Calculated properties

Within optB86b-vdW, alpha-GeTe [R3m] is found to have a K0 of 37 GPa. Experiment gives it a bulk modulus of 35 GPa (synchrotron powder XRD in a diamond anvil cell).